crystal  symmetry  case  functional  remark  result  experimental value
Ca2Pd2Ga  Fdd2, No. 43  -  HSE  -  N(E) within ~0.4 eV of EF 0.374 states/eV per atom  -
1T-TaS2  -  -  r²SCAN+D3(BJ)  -  N(E) within ~0.4 eV of EF 0.459 states/eV per atom  -
Hf2WAl2Ga  C2/m  -  rMS-RPBEl  -  N(E) within ~0.4 eV of EF 0.591 states/eV per atom  -
Ca2HfTiSb4  P2_1/m, No. 11  2 + 2 superlattice  r²SCAN-L  -  N(E) within ~0.4 eV of EF 0.361 states/eV per atom  -
HfNbS2Te2  P3m1, No. 156  -  LDA  -  N(E) within ~0.4 eV of EF 0.491 states/eV per atom  -
Sr2CoGe  R3m, No. 160  -  HSE  -  N(E) within ~0.4 eV of EF 0.801 states/eV per atom  -
FeCoNiPt  Pm, No. 6  2 + 2 superlattice  GGA-PBEsol  -  N(E) within ~0.4 eV of EF 0.902 states/eV per atom; near-EF spin polarization -39.70 %; largest atomic spin magnetic moment 2.910 μ_B  -
TaPd  P4/nmm, No. 129  -  GGA-PBEsol  -  N(E) within ~0.4 eV of EF 0.607 states/eV per atom  -
YCd3  Fm-3m  -  r²SCAN  -  N(E) within ~0.4 eV of EF 0.301 states/eV per atom  -
CoB  Pnma, No. 62  -  AM05  doubtful: the average over energy may be far from the value at the Fermi level itself, and can even change the other way  N(E) within ~0.4 eV of EF 0.383 states/eV per atom  -
Sc2CuAl3  P3m1, No. 156  -  OFR2  -  N(E) within ~0.4 eV of EF 0.530 states/eV per atom  -
Y2Hf4C3N3  P2/c, No. 13  2 + 2 superlattice  r²SCAN-L  -  N(E) within ~0.4 eV of EF 0.136 states/eV per atom  -
ZrVPt4Ga2  P-3m1, No. 164  2 + 2 superlattice  r²SCAN  -  N(E) within ~0.4 eV of EF 0.509 states/eV per atom; isotropic shear modulus μ (Hill approximation) 48.51 GPa; polycrystalline Young's modulus (Hill) 134.7 GPa; ν (Hill average) 0.389; longitudinal sound velocity vl (polycrystalline) 4.444 km/s; polycrystalline transverse sound velocity 1.897 km/s  -
CrAu5  Cmmm, No. 65  -  r²SCAN  -  N(E) within ~0.4 eV of EF 0.354 states/eV per atom; near-EF spin polarization 10.88 %; largest atomic spin magnetic moment 3.949 μ_B  -
NdPt2Si2  I4/mmm  -  r²SCAN  doubtful: the cell isn't fully relaxed  N(E) within ~0.4 eV of EF 1.135 states/eV per atom; near-EF spin polarization 46.66 %; largest atomic spin magnetic moment 2.968 μ_B  -
Pt4NiCu3  P4/mmm, No. 123  -  LDA  -  N(E) within ~0.4 eV of EF 1.070 states/eV per atom; near-EF spin polarization -10.95 %; largest atomic spin magnetic moment 0.651 μ_B; magnetocrystalline anisotropy per atom (positive favours an easy axis over an easy plane) -0.108 meV per atom; K_MCA (> 0 for an easy axis) -1.346 MJ/m³; M_orb for the most magnetic atomic species 0.019 μ_B  -
PrFeGe2  Cmcm  -  GGA-PBEsol  -  N(E) within ~0.4 eV of EF 1.894 states/eV per atom; near-EF spin polarization 70.20 %; largest atomic spin magnetic moment 1.908 μ_B  -
L12 TiPd3  -  -  r²SCAN+SOC  -  N(E) within ~0.4 eV of EF 0.815 states/eV per atom  -
Nb4Te4SeS  Cm, No. 8  1 + 1 superlattice  r²SCAN  -  N(E) within ~0.4 eV of EF 0.354 states/eV per atom  -
MgNbCo2  Fm-3m, No. 225  -  HSE03  -  N(E) within ~0.4 eV of EF 0.569 states/eV per atom; near-EF spin polarization -14.58 %; largest atomic spin magnetic moment 1.821 μ_B  -
UAuSn  P6_3/mmc, No. 194  -  rVV10  -  N(E) within ~0.4 eV of EF 1.318 states/eV per atom; near-EF spin polarization 40.72 %; largest atomic spin magnetic moment 2.302 μ_B  UAuSn (alloy, P63/mmc): ordered moment 1.1 μB (for U, neutron powder diffraction)
NiPtAuZn  P4/mmm, No. 123  1 + 1 superlattice  rSCAN  -  N(E) within ~0.4 eV of EF 0.686 states/eV per atom; near-EF spin polarization -48.35 %; largest atomic spin magnetic moment 0.567 μ_B  -
NbPd4  I4/m, No. 87  -  BEEF-vdW  -  N(E) within ~0.4 eV of EF 0.804 states/eV per atom  -
Zr2MoWSe8  Pm, No. 6  2 + 2 superlattice  rVV10  -  N(E) within ~0.4 eV of EF 0.604 states/eV per atom  -